Calculated properties

Compound & Space group & System & Method & Remark & Result & observed \\
\hline
Ca3Mn2Si3O12 & I41/a & at T = 600 K & r2SCAN+U & - & lattice thermal conductivity 2.1 W m-1 K-1; lattice contribution to thermal conductivity in the isotopically pure limit 2.1 W m-1 K-1; κ_lat (grain size 100 nm) 2.0 W m-1 K-1; lattice heat diffusivity 0.64 mm²/s; volumetric heat capacity at constant volume 3.37 MJ/(m³ K); heat-capacity-weighted anharmonic linewidth-to-frequency ratio in percent 4.0 & - \\
Rb2PtH4 & P42/mnm & free holes & HSE06 + SOC & The holes are so heavy that they may hop rather than move in bands, which the calculation assumes & thermopower at 600 K for a doping level of 1e+18 cm⁻³ 845 μV K⁻¹; thermopower at 600 K for a doping level of 1e+19 cm⁻³ 646 μV K⁻¹; thermopower at 600 K for a doping level of 1e+20 cm⁻³ 448 μV K⁻¹; thermopower at 600 K for a doping level of 1e+21 cm⁻³ 245 μV K⁻¹ & - \\
CrBON & Pmc21 & - & r2SCAN & without LO-TO splitting & maximum zone-center phonon frequency (no LO-TO splitting) 1074 cm^-1 & - \\
ZnMnTeSe & R3m & - & r2SCAN+rVV10 and HSE06 & - & maximum squared thickness-shear coupling factor 0.3 %; largest thin-film piezoelectric coefficient e31,f 0.10 C m⁻²; maximum piezoelectric energy-harvesting figure of merit (FOM) 0.12 GPa & - \\
alpha-niobium oxide phosphate & - & free holes & r2SCAN + SOC & - & thermopower at 900 K for a doping level of 1e+18 cm⁻³ 863 μV K⁻¹; thermopower at 900 K for a doping level of 1e+19 cm⁻³ 665 μV K⁻¹; thermopower at 900 K for a doping level of 1e+20 cm⁻³ 467 μV K⁻¹; thermopower at 900 K for a doping level of 1e+21 cm⁻³ 270 μV K⁻¹ & - \\
BeSiSb2 & I-42d & electrons & r2SCAN + SOC & The undoped crystal's own electrons and holes change the coefficient by 10 μV/K or more up to 10¹⁸ per cm³ at 600 K and up to 10¹⁹ at 900 K, and the second set's often at heavier doping and lower temperature too. Those values, of which some even have their sign reversed, hang on the gap, and on giving electrons and holes the same relaxation time. r2SCAN usually makes a gap too narrow. HSE06 gives these bands a gap of 0.73 eV & maximum power factor divided by relaxation time at 300 K with a Seebeck coefficient magnitude of at least 100 μV/K 5.1 ×10¹⁰ W/(m K² s); maximum power factor divided by relaxation time at 600 K with a Seebeck coefficient magnitude of at least 100 μV/K 21 ×10¹⁰ W/(m K² s) & - \\
praseodymium(III) formate (Pr(HCO2)3) & R3m & - & r2SCAN & - & lattice vibrational free energy at 50 K 153 meV per atom; lattice vibrational free energy at 100 K 152 meV per atom; lattice vibrational free energy at 200 K 144 meV per atom; lattice vibrational free energy at 298 K 130 meV per atom; lattice vibrational free energy at 600 K 61 meV per atom; lattice vibrational free energy at 1000 K -73 meV per atom & - \\
BaZnSiO4 & P63 & electrons & HSE06 + SOC & - & (S²σ/τ)_max at T = 300 K 2.8 ×10¹⁰ W/(m K² s); (S²σ/τ)_max at T = 600 K 8.8 ×10¹⁰ W/(m K² s); (S²σ/τ)_max at T = 900 K 16 ×10¹⁰ W/(m K² s) & - \\
Rb2CaH4 & I4/mmm & free holes & r2SCAN + SOC & - & thermopower at 600 K for a doping level of 1e+18 cm⁻³ 778 μV K⁻¹; thermopower at 600 K for a doping level of 1e+19 cm⁻³ 579 μV K⁻¹; thermopower at 600 K for a doping level of 1e+20 cm⁻³ 381 μV K⁻¹; thermopower at 600 K for a doping level of 1e+21 cm⁻³ 184 μV K⁻¹ & - \\
Sr2Zn3O5 & Immm & - & r2SCAN & has imaginary modes & wavenumber of the most imaginary phonon mode -49 cm^-1; maximum phonon wavenumber 648 cm^-1; highest zone-centre LO frequency 648 cm^-1 & - \\
K2PdAs2 & Cmcm & n-type carriers & HSE06 + SOC & - & thermopower at 300 K for a doping level of 1e+18 cm⁻³ -686 μV K⁻¹; thermopower at 300 K for a doping level of 1e+19 cm⁻³ -488 μV K⁻¹; thermopower at 300 K for a doping level of 1e+20 cm⁻³ -291 μV K⁻¹; thermopower at 300 K for a doping level of 1e+21 cm⁻³ -102 μV K⁻¹ & - \\
Bi2MgPtO6 & P21/c & holes & HSE06 + SOC & - & thermopower at 900 K for a doping level of 1e+18 cm⁻³ 785 μV K⁻¹; thermopower at 900 K for a doping level of 1e+19 cm⁻³ 587 μV K⁻¹; thermopower at 900 K for a doping level of 1e+20 cm⁻³ 390 μV K⁻¹; thermopower at 900 K for a doping level of 1e+21 cm⁻³ 202 μV K⁻¹ & - \\
MnP4 & Cc & electrons & HSE06 + SOC & - & (S²σ/τ)_max at T = 300 K 16 ×10¹⁰ W/(m K² s); (S²σ/τ)_max at T = 600 K 21 ×10¹⁰ W/(m K² s); (S²σ/τ)_max at T = 900 K 23 ×10¹⁰ W/(m K² s) & - \\
La2(SeO3)3 & Pnma & - & r2SCAN & - & E_form -2.04 eV atom⁻¹ & formation enthalpy -2852.2 kJ/mol, or -2.1115 eV/atom (298 K) \\
CaTeO3 & P21 & - & r2SCAN & - & refractive index for light polarized at θ = 67° from z and φ = 0° from x 1.769; refractive index for light polarized at θ = 23° from z and φ = 180° from x 1.825; refractive index for polarisation parallel to the b-axis 1.841 & - \\
MnTaMoO6 & P42nm & - & r2SCAN+U and HSE06 & signs depend on the cell's orientation & e15 0.89 C m⁻²; e31 -0.54 C m⁻²; e33 0.42 C m⁻² & - \\
L12 HoGa3 & - & - & r2SCAN & - & energy below which phonons contribute half of the electrical resistivity at 77 K 11 meV & - \\
MnCrSb2O8 & Cmmm & at T = 600 K & r2SCAN+U & - & 50% thermal conductivity accumulation frequency 112 cm^-1; 90% thermal conductivity accumulation frequency 281 cm^-1 & - \\
RbGdTe4 & P4/nbm & at T = 300 K & r2SCAN+rVV10 & - & lattice thermal conductivity κL in the a direction 1.8 W m-1 K-1; LTC along the b-axis 1.8 W m-1 K-1; κ_lat (c axis) 0.63 W m-1 K-1 & - \\
C5H9NO2PbS & P21 & - & r2SCAN+rVV10 & - & maximum phonon wavenumber 3357 cm^-1; highest zone-centre LO frequency 3357 cm^-1; phonon band center 1119 cm^-1; first-moment Debye temperature 2147 K; largest phonon band gap 1322 cm^-1; zero-point energy 208.1 meV per atom & - \\
rhombohedral barium bismuth oxide & R-3 & - & r2SCAN & has imaginary modes & max. polar LO freq. 525 cm^-1 & - \\
CaMg5Se6 & C2/m & electrons & HSE06 + SOC & - & (S²σ/τ)_max at T = 300 K 6.3 ×10¹⁰ W/(m K² s); (S²σ/τ)_max at T = 600 K 19 ×10¹⁰ W/(m K² s); (S²σ/τ)_max at T = 900 K 35 ×10¹⁰ W/(m K² s) & - \\
trilithium arsenide (Li3As) & P63/mmc & - & r2SCAN & - & average volume per atom 15.9 Å³/atom & volume 16.27 Å³/atom (diffraction) \\
NaMgSb & P4/nmm & at 300 K & r2SCAN+rVV10 & - & intragranular κ_lat along the a axis (grain size 100 nm) 2.4 W m-1 K-1; phonon thermal conductivity in the b direction inside one 100 nm grain 2.4 W m-1 K-1; κL along c in a single 100 nm grain 1.0 W m-1 K-1 & - \\